{"compound": "PdZn", "space_group": "P2_13", "method": "PBEsol", "cell volume per atom [A^3/atom]": 14, "lab value": "PdZn (P4/mmm): volume = 14.06 Å³/atom (diffraction)"}
{"compound": "Mg2CoCu3", "space_group": "R-3m", "method": "HISS", "cell volume per atom [A^3/atom]": 14}
{"compound": "SrMgAl4", "space_group": "P6/mmm", "system": "ε_[11-20] = -1%, uniaxial", "method": "mBEEF", "cell volume per atom [A^3/atom]": 22}
{"compound": "LiZrSe2", "space_group": "P-3m1", "method": "HISS", "cell volume per atom [A^3/atom]": 20}
{"compound": "TaTi2N3", "space_group": "R32", "method": "r2SCAN", "cell volume per atom [A^3/atom]": 10}
{"compound": "α-cadmium diphosphide", "system": "ε_[010] = -0.5%, uniaxial", "method": "PBEsol", "cell volume per atom [A^3/atom]": 23, "lab value": "unstrained CdP2 (Pna21): volume = 23.07 Å³/atom (diffraction)"}
{"compound": "MgCuAgSiSe4", "space_group": "I-4", "method": "HSE06", "cell volume per atom [A^3/atom]": 24}
{"compound": "ordered PdNiGe0.5Si0.5", "space_group": "P4mm", "method": "PET-OMat-S (machine-learned potential)", "cell volume per atom [A^3/atom]": 13}